First-principles data

Calculations on SrCoAlO6 (space group P-31c) with PET-OMat-S (machine-learned potential) yield a volume of 12.8 Å³ per atom.
Calculations on alpha-cristobalite germania (space group P41212, no. 92) with HSE06 yield a volume of 15.6 Å³ per atom. Measurements on GeO2 (P42/mnm) find a volume of 9.20 Å³/atom (diffraction).